Computed values

formula	symmetry	system	theory	remark	highest phonon wavenumber at q = 0 (without LO–TO splitting) [cm⁻¹]	experiment
TaIrSi	F-43m	uniaxial strain ∥ [111]: -3%	PET-MAD-S 1.6 (machine-learned potential)	without LO-TO splitting	325	-
RuNi2AgAl4	P4/mmm	-	PBEsol	without LO-TO splitting	350	-
Mg2Zn2SSe3	R3m	-	MACE-MPA-0 (machine-learned potential)	without LO-TO splitting	355	-
Ba2Bi2O2Se3	C2/m	-	MACE-MPA-0 (machine-learned potential)	without LO-TO splitting	539	-
Co6Zn3Si2Ge	Cmmm	-	PBEsol	without LO-TO splitting	382	-
AgGa2Al5	Fmmm	-	PBEsol	without LO-TO splitting	318	-
V3B4	Immm	on the lattice of Mo3B4	PBEsol	without LO-TO splitting	739	-
InGaAsBi	P3m1	on the lattice of InGaPBi	HSE06	without LO-TO splitting	254	-
ZrSn2	I4/mcm	cell parameters taken from NbSn2	PBEsol	without LO-TO splitting	259	-
Ca2SnGeTe4	P2/m	-	B3LYP	without LO-TO splitting	182	-
HgSc4As4Se	R3m	uniaxial strain ∥ [11-20]: +1.5%	PBEsol	without LO-TO splitting	294	-
Sn4Ge2SeTe5	P3m1	-	PET-OMat-S (machine-learned potential)	without LO-TO splitting	160	-
In5N4P	R3m	at p = 20 GPa	SevenNet-l3i5 (machine-learned potential)	without LO-TO splitting	624	-
TaAu	Cmme	-	PET-MAD-S 1.6 (machine-learned potential)	doubtful: it relaxed to a cell whose proportions differ from the given one's by over 8%; without LO-TO splitting	172	-
SrPbZnO2ICl	Cm	-	HSE06	without LO-TO splitting	631	-
Ca2Li2SeTeF2	P4mm	-	PBEsol	without LO-TO splitting	429	-
TaRuNiCu	Pmmm	(001) biaxial strain, ε = -0.8%	PBEsol	without LO-TO splitting	263	-
cubic BAs	-	(110) biaxial strain, ε = +2%	HSE06	without LO-TO splitting	709	unstrained BAs (zinc blende, F-43m): highest zone-centre phonon 698 cm⁻¹ (single crystal, 294 K, Raman spectroscopy)
HfSn2S6	R-3	at p = 2 GPa	r²SCAN+D3(BJ)	without LO-TO splitting	341	-
Cs2AuCl	Cmcm	-	r2SCAN	without LO-TO splitting	131	-
Ru3CN2	Amm2	-	r2SCAN	without LO-TO splitting	677	-
ZrTi2Se6	P-3m1	-3.6% [1-100] uniaxial strain, lateral dimensions fixed	rVV10	without LO-TO splitting	289	-
Si5C	P3m1	+1.6% biaxial strain in the (0001) plane, other dimensions held	MACE-MPA-0 (machine-learned potential)	without LO-TO splitting	623	-
BaSrNi2Ru2Ge4	C222	-	PBEsol	without LO-TO splitting	287	-
YGaAl2N4	Pmm2	-	MACE-MPA-0+D3(BJ) (machine-learned potential)	without LO-TO splitting	688	-
Pt2NiAl3	R3m	biaxially strained by +1% in the (11-20) plane, cell otherwise fixed	r2SCAN	without LO-TO splitting	312	-
Be2Cd2STe3	Pmm2	-	r2SCAN	without LO-TO splitting	490	-
InGa2P3	I-4m2	at p = 2 GPa	PET-MAD-S 1.6 (machine-learned potential)	without LO-TO splitting	371	-
MgAl2SeSTe2	P1	-	MACE-MPA-0 (machine-learned potential)	without LO-TO splitting	378	-
Au4Si	I-42m	-	r2SCAN	without LO-TO splitting	314	-
ScAgHfS4	Imma	-	r2SCAN	without LO-TO splitting	367	-
MgZrSb	P4/nmm	-	PET-OMAD-S (machine-learned potential)	without LO-TO splitting	238	-